{"compound": "rock-salt CaSe", "space_group": "Fm-3m, no. 225", "method": "MS2", "calculated energy band gap [eV]": 2.53, "experiment": "band gap = 3.85 eV (NaCl type, single crystal, 2 K, indirect, X conduction band to Γ valence band)"}
{"compound": "ScInN₂", "space_group": "P-4m2, no. 115", "method": "HSEsol", "calculated E_g^dir [eV]": 2.977}
{"compound": "ZrVB2", "space_group": "P4/mmm", "method": "PBEsol", "softest optical mode frequency at q = 0 (negative if unstable) [cm⁻¹]": 202.8, "basal-plane resistivity due to electron-phonon scattering at 300 K [μΩ·cm]": 9.645, "300 K lattice-scattering resistivity along c [μΩ·cm]": 9.671, "λ_e-ph": 0.332, "electronic MFP λ_e (T = 300 K) [nm]": 10.23}
{"compound": "antifluorite Li₂S", "space_group": "Fm-3m, no. 225", "system": "at 10 GPa", "method": "PET-OMAD-S (machine-learned potential)", "atomic volume [Å3/atom]": 12.6, "experiment": "Li2S (Fm-3m) at ambient pressure: volume = 15.62 Å³/atom (diffraction)"}
{"compound": "NaPCO", "space_group": "R3m, no. 160", "method": "PBEsol", "remark": "doubtful", "atomic volume [Å3/atom]": 20.7}
{"compound": "LiAg₂Ge", "space_group": "Fm-3m, no. 225", "method": "PBEsol", "density of electronic states g(E) within roughly 0.2 eV on either side of the Fermi level [states/eV per atom]": 0.243, "⟨v_F⟩ [10⁵ m/s]": 10.38, "G_VRH [GPa]": 27.15, "Hill Young's modulus E_H [GPa]": 73.25, "elastic stiffness c11 [GPa]": 92.19, "elastic stiffness c12 [GPa]": 74.99}
{"compound": "WRuN", "space_group": "P4/nmm, no. 129", "method": "PET-OMat-S (machine-learned potential)", "elastic stiffness c44 [GPa]": 78.54, "Hill-averaged Poisson ratio": 0.312, "longitudinal sound velocity v_l (polycrystalline) [km/s]": 5.995, "shear sound speed (polycrystalline) [km/s]": 3.131, "Debye temperature Θ_D from the average sound velocity [K]": 460.0}
{"compound": "α-Li₂O", "system": "at 3 GPa", "method": "PBEsol", "remark": "without LO-TO splitting", "highest Γ-point phonon frequency [cm⁻¹]": 557, "experiment": "Li2O (antifluorite, Fm-3m) at ambient pressure: highest zone-centre phonon = 520 cm⁻¹ (powder, Raman spectroscopy)"}
{"compound": "MgHgS₂", "space_group": "P-4m2, no. 115", "system": "biaxially strained by -2% in the (001) plane", "method": "r²SCAN", "calculated energy band gap [eV]": 1.63}
{"compound": "TiAlN₂", "space_group": "P4/mmm, no. 123", "method": "PET-OMAD-S (machine-learned potential)", "atomic volume [Å3/atom]": 9.0}
{"compound": "LiZnN", "space_group": "F-43m", "system": "at 10 GPa", "method": "HSE03", "calculated E_g^dir [eV]": 2.125, "experiment": "LiZnN (F-43m) at ambient pressure: band gap = 1.98 eV (photoacoustic spectroscopy)"}
{"compound": "rhombohedral LaAlO₃", "space_group": "R-3c, no. 167", "method": "PBE0@PBE", "calculated energy band gap [eV]": 6.63, "experiment": "band gap = 5.6 eV (perovskite)"}